First-principles data

## Ba$_3$Sb$_2$O$_8$ (space group No. 166)
HSE06+BSE results
exciton binding energy (lowest direct state): 0.685 eV
n at 589 nm including e–h interaction: 1.966

## Cs$_2$K$_3$NaH$_4$F$_2$ (space group No. 5), +1.5% biaxial strain in the (001) plane
HSE06+BSE results
exciton binding energy (lowest direct state): 1.027 eV
lowest bright exciton energy: 3.249 eV
n at 589 nm including e–h interaction: 1.865

## Na$_7$NbO$_6$ (space group No. 146)
G0W0+BSE results
exciton binding energy (lowest direct state): 1.682 eV
lowest bright exciton energy: 3.826 eV
n at 589 nm including e–h interaction: 1.909

## Li$_2$O (space group No. 136), +2% biaxial strain in the (001) plane
HSE06+BSE results
exciton binding energy (lowest direct state): 0.697 eV
lowest bright exciton energy: 4.180 eV
n at 589 nm including e–h interaction: 1.886
experiment: unstrained Li2O (Fm-3m): refractive index 1.644 (at 589 nm, handbook value)

## SrBi$_2$In$_2$O$_7$ (space group No. 155)
HSE06+BSE results
exciton binding energy (lowest direct state): 0.919 eV
lowest bright exciton energy: 3.333 eV
n at 589 nm including e–h interaction: 2.173

## AlAsO$_4$ (space group No. 216)
HSE06+BSE results
exciton binding energy (lowest direct state): 1.976 eV
n at 589 nm including e–h interaction: 1.529
experiment: AlAsO4 (trigonal, P3121): refractive index 1.596 (at 589.6 nm)

## Ca$_3$AlO$_4$F (space group No. 140)
HSE06+BSE results
exciton binding energy (lowest direct state): 0.939 eV
n at 589 nm including e–h interaction: 1.887

## Mg2C3 (space group C2/m), +2.4% uniaxial strain along [001]
HSE06+BSE results
exciton binding energy (lowest direct state): 0.272 eV
lowest bright exciton energy: 2.500 eV

## Be$_3$SO$_2$ (space group No. 36)
HSE06+BSE results
exciton binding energy (lowest direct state): 0.547 eV
lowest bright exciton energy: 6.107 eV
n at 589 nm including e–h interaction: 2.174

## NaZnAsO$_4$ (space group No. 82), +2% uniaxial strain along [100], other dimensions held
HSE06+BSE results
exciton binding energy (lowest direct state): 0.779 eV
lowest bright exciton energy: 4.427 eV
n at 589 nm including e–h interaction: 1.776

## tetragonal zircon BiVO$_4$ (space group No. 141), +1.6% biaxial strain in the (001) plane
HSE06+BSE results
exciton binding energy (lowest direct state): 0.631 eV
lowest bright exciton energy: 3.384 eV
n at 589 nm including e–h interaction: 2.432
experiment: unstrained BiVO4 (phase not stated): refractive index 2.45 (at 670 nm, mean index)

## vacancy-ordered double perovskite Rb$_2$HfCl$_6$ (space group No. 225)
HSE06+BSE results
exciton binding energy (lowest direct state): 1.964 eV
lowest bright exciton energy: 4.051 eV
n at 589 nm including e–h interaction: 1.848

## Li2GeO3 (space group Cmc21)
HSE06+BSE results
exciton binding energy (lowest direct state): 1.204 eV
lowest bright exciton energy: 4.534 eV
n at 589 nm including e–h interaction: 1.782
experiment: refractive index 1.73 (orthorhombic, at 589 nm, single value)

## Sc$_2$Ti$_2$O$_7$ (space group No. 12)
HSE06+BSE results
exciton binding energy (lowest direct state): 1.152 eV
lowest bright exciton energy: 4.423 eV
n at 589 nm including e–h interaction: 2.190

## CaF$_2$ (space group No. 62)
HSE06+BSE results
exciton binding energy (lowest direct state): 1.546 eV
lowest bright exciton energy: 8.474 eV
n at 589 nm including e–h interaction: 1.602
experiment: CaF2 (Fm-3m): exciton binding energy 1 eV (single crystal, from exciton peak to conduction band bottom, spectra accuracy about 0.6 eV, X-ray emission/quantum yield spectra); CaF2 (fluorite, Fm-3m): refractive index 1.434 (visible light)

## HfTiO4 (space group I41/amd), on the lattice of HfSiO4
HSE06+BSE results
exciton binding energy (lowest direct state): 0.545 eV
n at 589 nm including e–h interaction: 2.164
experiment: HfTiO4 (orthorhombic, Pbcn): refractive index 2.2 (film, at 550 nm, annealed, XPS Hf:Ti 0.38:0.62)

## rhombohedral BaSnF6 (space group R-3m)
HSE06+BSE results
exciton binding energy (lowest direct state): 2.152 eV
lowest bright exciton energy: 6.027 eV
n at 589 nm including e–h interaction: 1.582

## SrSnV$_2$O$_8$ (space group No. 164)
HSE06+BSE results
exciton binding energy (lowest direct state): 1.768 eV
lowest bright exciton energy: 3.312 eV
n at 589 nm including e–h interaction: 1.958

## NaBO$_2$ (space group No. 36), +1.5% uniaxial strain along [010]
HSE06+BSE results
exciton binding energy (lowest direct state): 1.362 eV
lowest bright exciton energy: 4.607 eV
n at 589 nm including e–h interaction: 1.584
experiment: unstrained NaBO2 (R-3c): refractive index 1.57 (at 589 nm, middle principal value)

## RbCdYF$_6$ (space group No. 149), on the lattice of RbCdBiF6
HSE06+BSE results
exciton binding energy (lowest direct state): 2.134 eV
lowest bright exciton energy: 5.017 eV
n at 589 nm including e–h interaction: 1.488

## BaYF$_5$ (space group No. 123)
HSE06+BSE results
exciton binding energy (lowest direct state): 1.205 eV
lowest bright exciton energy: 7.635 eV
n at 589 nm including e–h interaction: 1.684

## YScF$_6$ (space group No. 225)
HSE06+BSE results
exciton binding energy (lowest direct state): 2.990 eV
lowest bright exciton energy: 7.041 eV
n at 589 nm including e–h interaction: 1.498

## Sr$_2$CN$_2$F$_2$ (space group No. 164)
HSE06+BSE results
exciton binding energy (lowest direct state): 1.490 eV
n at 589 nm including e–h interaction: 1.642

## FrKF$_2$ (space group No. 166), -3.6% biaxial strain in the (0001) plane, other dimensions held
HSE06+BSE results
exciton binding energy (lowest direct state): 0.859 eV
lowest bright exciton energy: 6.430 eV
n at 589 nm including e–h interaction: 1.632